Calculated properties

DFT-PBEsol gives rhombohedral cesium lead trifluoride a volume of 21.7 Å³/atom. In experiments on it, the volume is 21.84 Å³/atom (diffraction).
DFT (LDA) predicts that TaNbO$_{5}$ (Pm) (uniaxial strain ε = +1% along [001]) has a volume of 13.3 Å³/atom.
DFT (r2SCAN) predicts that cubic perovskite SZO has a volume of 14.3 Å³/atom. In the lab, SrZrO3 (Pnma) shows a volume of 13.79 Å³/atom (diffraction).
SevenNet-0 (machine-learned potential) predicts that Ta$_{3}$Re$_{7}$ (P3m1) (6 GPa) has a volume of 15.8 Å³/atom.
r2SCAN+rVV10 predicts that ordered Hf$_{0.25}$Zr$_{0.75}$Se$_{2}$ (P$\bar{3}$m1) has a volume of 25.5 Å³/atom.
DFT-PBE predicts that half-Heusler MgAuSn (3 GPa) has a volume of 22.1 Å³/atom. When MgAuSn (F-43m) at ambient pressure is measured, the volume is 21.95 Å³/atom (diffraction).
DFT (r2SCAN) gives TaGeSi (I4mm) a volume of 15.3 Å³/atom.
SevenNet-l3i5 (machine-learned potential) predicts that In$_{4}$SbBi$_{3}$ (Amm2) (uniaxial strain ε = +0.8% along [010]) has a volume of 31.1 Å³/atom.
DFT-PBEsol gives HfAgTeSe (R3m) (8 GPa) a volume of 20.6 Å³/atom.
rev-vdW-DF2 predicts that ZnCdSnO3 (P4mm) has a volume of 16.0 Å³/atom.
DFT (r2SCAN) predicts that Ca$_{3}$Pb (Pm$\bar{3}$m) (uniaxial strain ε = -1.6% along [001]) has a volume of 31.7 Å³/atom.
PET-OMAD-S+D3(BJ) (machine-learned potential) predicts that 1T-hafnium diselenide (P$\bar{3}$m1) (4 GPa) has a volume of 20.9 Å³/atom.
CHGNet 0.3.0+D3(BJ) (machine-learned potential) gives Cd$_{2}$MnS$_{3}$ (Imm2) (uniaxial strain ε = +2.25% along [010]) a volume of 23.6 Å³/atom.
rigid-ion Morse (force field) predicts that ordered Zr$_{0.5}$Ti$_{0.5}$O$_{2}$ (Cm) (uniaxial strain ε = -1.6% along [010]) has a volume of 13.6 Å³/atom.
PET-OMat-S (machine-learned potential) gives FeNiB$_{2}$ (P2$_{1}$/m) (uniaxial strain ε = -0.8% along [001]) a volume of 7.9 Å³/atom.
DFT-PBEsol predicts that YLuO$_{3}$ (P6$_{3}$/mmc) (uniaxial strain ε = -2.4% along [0001]) has a volume of 14.3 Å³/atom.
rev-vdW-DF2 predicts that CdSnS$_{2}$ (P4mm) (1 GPa) has a volume of 23.4 Å³/atom.
DFT-PBEsol gives ScGaO3 (P63/mmc) (+1% biaxial strain in the (0001) plane) a volume of 11.1 Å³/atom.
SevenNet-l3i5+D3(BJ) (machine-learned potential) gives Ba$_{2}$ZrTiO$_{6}$ (P4/mmm) (P4/mmm starting geometry) a volume of 14.0 Å³/atom.
r2SCAN+D3(BJ) predicts that NbMo$_{3}$S$_{8}$ (Pmm2) (ε$_{biax}$ = +2.4% in the (010) plane) has a volume of 18.9 Å³/atom.
PET-OMat-S (machine-learned potential) predicts that Pb$_{2}$Si$_{4}$CGe$_{5}$ (P3m1) has a volume of 22.1 Å³/atom.
SevenNet-l3i5 (machine-learned potential) gives rhombohedral ordered In₀.₅Ga₀.₅AlO₃ (R3) (ε_[0001] = +1.6%, uniaxial) a volume of 10.2 Å³/atom.
PBE+D3 predicts that α-stannous oxide (ε$_{biax}$ = -1.2% in the (001) plane) has a volume of 18.1 Å³/atom. In the lab, unstrained SnO (P4/nmm) shows a volume of 18.13 Å³/atom (296 K, diffraction).
PET-OMat-S (machine-learned potential) gives GaAl$_{5}$P$_{3}$As$_{3}$ (P3m1) a volume of 22.2 Å³/atom.